Task: estimate the PBEsol result for Ta6AgSn (space group Pm-3) (remark: doubtful: the average over energy may be far from the value at the Fermi level itself, and can even change the other way).
Answer: near-Fermi-level density of states (DOS, window half-width ≈ 0.2 eV) 1.431 states/eV per atom

Q: What does SCAN+rVV10 give for Rb4NbO4 (space group C2/m)?
A: The near-Fermi-level density of states (DOS, window half-width ≈ 0.2 eV) is 0.567 states/eV per atom.

Q: What does PBEsol give for Sc₂CH₂ (space group P3̄m1)?
A: The near-Fermi-level density of states (DOS, window half-width ≈ 0.2 eV) is 0.145 states/eV per atom.

Task: estimate the WC result for CuAg (space group I4₁/amd).
Answer: near-Fermi-level density of states (DOS, window half-width ≈ 0.2 eV) 0.298 states/eV per atom and average Fermi velocity 11.20 10⁵ m/s

Q: What does HSE06 give for Ti₂Ag (space group I4/mmm) (-0.5% axial strain in the [001] direction)?
A: The near-Fermi-level density of states (DOS, window half-width ≈ 0.2 eV) is 0.373 states/eV per atom, the average Fermi velocity is 5.332 10⁵ m/s, the strain energy is 0.111 meV per atom and the tension-positive uniaxial stress is -0.236 GPa.

Task: estimate the LDA result for ZrSeTe (space group C2/m).
Answer: near-Fermi-level density of states (DOS, window half-width ≈ 0.2 eV) 0.167 states/eV per atom

Task: estimate the LDA (VWN) result for Ti₂As (space group P4/nmm).
Answer: near-Fermi-level density of states (DOS, window half-width ≈ 0.2 eV) 0.755 states/eV per atom

Q: What does r2SCAN-L give for PdNiGe (space group P4/nmm)?
A: The near-Fermi-level density of states (DOS, window half-width ≈ 0.2 eV) is 0.171 states/eV per atom.

Q: What does r2SCAN give for V₄N₃ (space group I4/mmm)?
A: The near-Fermi-level density of states (DOS, window half-width ≈ 0.2 eV) is 0.573 states/eV per atom.

Task: estimate the PBEsol result for Ti₂Te (space group I4/mmm).
Answer: near-Fermi-level density of states (DOS, window half-width ≈ 0.2 eV) 0.743 states/eV per atom, average Fermi velocity 3.854 10⁵ m/s, isotropically averaged Drude plasma energy 4.309 eV, basal-plane Drude plasma energy ħω_p 4.060 eV, ωp ∥ c 4.769 eV and bulk resistivity × MFP, directional mean 11.50 10⁻¹⁶ Ω m²

Task: estimate the LDA result for InBSb2 (space group R3m).
Answer: near-Fermi-level density of states (DOS, window half-width ≈ 0.2 eV) 0.316 states/eV per atom

Q: What does LAK give for Bi2Pd (space group I4/mmm)?
A: The near-Fermi-level density of states (DOS, window half-width ≈ 0.2 eV) is 0.474 states/eV per atom and the average Fermi velocity is 7.618 10⁵ m/s.

Task: estimate the r2SCAN+rVV10 result for D022-Mn₃Ga (space group I4/mmm) (+1% axial strain in the [001] direction).
Answer: near-Fermi-level density of states (DOS, window half-width ≈ 0.2 eV) 0.522 states/eV per atom, average Fermi velocity 3.444 10⁵ m/s, spin polarization around the Fermi energy -67.46 %, max. atomic spin moment ms 3.737 μ_B, strain energy 0.479 meV per atom and tension-positive uniaxial stress 1.243 GPa
Experiment gives unstrained Mn3Ga (I4/mmm) an ordered moment of 3 μB (powder, for Mn, neutron diffraction).

Task: estimate the LDA result for MgNi (space group P4/mmm).
Answer: near-Fermi-level density of states (DOS, window half-width ≈ 0.2 eV) 0.344 states/eV per atom and average Fermi velocity 6.338 10⁵ m/s

Task: estimate the BLYP result for NbV₂Mo (space group F4̄3m).
Answer: near-Fermi-level density of states (DOS, window half-width ≈ 0.2 eV) 1.446 states/eV per atom and average Fermi velocity 3.988 10⁵ m/s

Q: What does r2SCAN give for Hf₃TiCN₃ (space group Immm)?
A: The near-Fermi-level density of states (DOS, window half-width ≈ 0.2 eV) is 0.293 states/eV per atom.